{"compound": "L10 PtCo", "method": "PET-OMat-S (machine-learned potential)", "average volume per atom [Å^3/atom]": 13.5, "experiment": "volume 13.34 Å³/atom (diffraction)"}
{"compound": "L12 PtNi3", "space_group": "Pm-3m", "method": "PBEsol+DMFT", "largest lasting magnetic moment of any d shell in the paramagnetic regime [μ_B]": 0.308, "maximum short-time (τ = 0) d-shell moment [μ_B]": 1.053, "mass enhancement m*/m": 1.955}
{"compound": "Heusler AlCo2Nb", "method": "RPA@PBEsol", "remark": "doubtful: it includes the strain energy of another functional's geometry", "formation energy from the elements [eV/atom]": -0.38}
{"compound": "Co2Ti3Si3", "space_group": "Cmcm", "system": "under uniaxial strain of +2.4% in the [010] direction", "method": "PET-OMat-S (machine-learned potential)", "average volume per atom [Å^3/atom]": 13.7}
{"compound": "tetragonal calcium titanate", "space_group": "I4/mcm", "system": "under uniaxial strain of -0.75% in the [110] direction", "method": "PBEsol", "lowest Γ-point phonon frequency excluding acoustic modes (imaginary reported as negative) [cm^-1]": -102.7}
{"compound": "BiSbTe", "space_group": "Pnma", "method": "vdW-DF2", "effective mass of electrons [m_e]": 0.27}
{"compound": "Y2CoNi4Si3", "space_group": "P-4m2", "method": "LDA", "calculated Eg [eV]": 0.00}
{"compound": "WMn3O6", "space_group": "R-3", "system": "under uniaxial strain of -1.5% in the [11-20] direction", "method": "PBEsol+DMFT", "remark": "not the ground state", "largest lasting magnetic moment of any d shell in the paramagnetic regime [μ_B]": 4.826, "maximum short-time (τ = 0) d-shell moment [μ_B]": 4.843}
{"compound": "Mo6TaNb2", "space_group": "C2/m", "method": "PBEsol", "average volume per atom [Å^3/atom]": 16.0}
{"compound": "CuS", "space_group": "P63mc", "method": "HSE06", "remark": "doubtful: it includes the strain energy of another functional's geometry", "formation energy from the elements [eV/atom]": -0.07, "experiment": "CuS (P63/mmc): formation enthalpy -53.1 kJ/mol, or -0.275 eV/atom (298 K)"}
{"compound": "Ga5In3P7Sb", "space_group": "Pm", "method": "r2SCAN", "reflectivity at 589 nm [%]": 33.96, "real refractive index (589 nm)": 3.766, "k at 589 nm": 0.307, "real refractive index (193 nm)": 1.340, "k at 193 nm": 2.581}
{"compound": "C14H24CoN2O15As4", "space_group": "C2/c", "system": "on the lattice of C14H24CoN2O15P4", "method": "r2SCAN+rVV10", "net magnetic moment μ [μB per atom]": 0.05}
{"compound": "NbCoNiCu", "space_group": "Pmmm", "method": "HSEsol", "calculated Eg [eV]": 0.00}
{"compound": "BiTh", "space_group": "Imma", "method": "r2SCAN", "average volume per atom [Å^3/atom]": 30.8}
{"compound": "Ga4InNaSe8", "space_group": "P-42m", "method": "PBEsol", "average volume per atom [Å^3/atom]": 26.9}
{"compound": "Pt2NbSSe5", "space_group": "P3m1", "method": "r2SCAN+rVV10", "average volume per atom [Å^3/atom]": 21.7}
{"compound": "BiTe", "space_group": "P63/mmc", "method": "PBEsol", "Fermi velocity averaged over the Fermi surface [10⁵ m/s]": 4.699}
{"compound": "SnRh6Hf", "space_group": "P4/mmm", "method": "PET-OMat-S (machine-learned potential)", "c44 [GPa]": 125.1, "Poisson's ratio (Voigt–Reuss–Hill average)": 0.302, "polycrystalline P-wave velocity [km/s]": 5.095, "polycrystalline transverse sound velocity [km/s]": 2.713, "Debye temperature from elastic constants [K]": 362.6}
{"compound": "FeIrScB2", "space_group": "I-4m2", "method": "r2SCAN", "a-axis lattice constant [Å]": 3.563, "cell length c [Å]": 9.031, "density [g/cm³]": 9.114, "nearest-neighbor distance averaged over all atoms [Å]": 2.166}
{"compound": "Zn3RhHf2", "space_group": "P4mm", "method": "PBEsol", "formation energy from the elements [eV/atom]": -0.33}
{"compound": "CoZr2Si2", "space_group": "Immm", "method": "vdW-DF", "density of electronic states g(E) within roughly 0.2 eV on either side of the Fermi level [states/eV per atom]": 0.621}
{"compound": "PbLa2SrO6", "space_group": "R-3", "method": "PBEsol", "strong optical absorption onset E_onset at 10 μm⁻¹ [eV]": 3.032, "reflectivity at 589 nm [%]": 16.29, "real refractive index (589 nm)": 2.353, "k at 589 nm": 0.000, "real refractive index (193 nm)": 1.861, "k at 193 nm": 1.537}
{"compound": "C5H7N11O6", "space_group": "P-1", "system": "at 1 GPa", "method": "HSE06+D3(BJ)", "remark": "doubtful: the cell isn't fully relaxed", "average volume per atom [Å^3/atom]": 9.5, "experiment": "C5H7N11O6 (P-1) at ambient pressure: volume 9.97 Å³/atom (150 K, diffraction)"}
{"compound": "NaSbV4O12", "space_group": "P-1", "system": "+2% (001) biaxial strain", "method": "PBEsol", "strain-induced change in total energy [meV/atom]": 1.633, "half-trace of the in-plane stress tensor (compression negative) [GPa]": 1.067}
{"compound": "C2H6Cd", "space_group": "P21/c", "system": "at 0.5 GPa", "method": "r2SCAN+D3(BJ)-ATM", "average volume per atom [Å^3/atom]": 9.7, "experiment": "C2H6Cd (P21/c) at ambient pressure: volume 11.16 Å³/atom (150 K, diffraction)"}
{"compound": "MgSr3O4", "space_group": "Pm-3m", "method": "r2SCAN+SOC", "average volume per atom [Å^3/atom]": 15.7}
{"compound": "LiRb2PF6", "space_group": "Fm-3m", "method": "HSE06", "calculated Eg [eV]": 5.38}
{"compound": "Nb3TiCN3", "space_group": "P3m1", "system": "under uniaxial strain of -1.2% in the [11-20] direction", "method": "vdW-DF3-opt2", "density of electronic states g(E) within roughly 0.2 eV on either side of the Fermi level [states/eV per atom]": 0.430}
{"compound": "CdPb4Se3Te2", "space_group": "R-3m", "method": "r2SCAN", "calculated lowest direct bandgap [eV]": 1.014}
{"compound": "Ge2Si5C5Sn2", "space_group": "R3m", "method": "rMS-RPBEl", "density of electronic states g(E) within roughly 0.4 eV on either side of the Fermi level [states/eV per atom]": 0.123}
{"compound": "Co4SrBaP8", "space_group": "P4/mmm", "method": "optB86b-vdW", "average volume per atom [Å^3/atom]": 16.9}
{"compound": "Mg2Zn3S5", "space_group": "I-4m2", "method": "r2SCAN", "effective mass of electrons [m_e]": 0.23}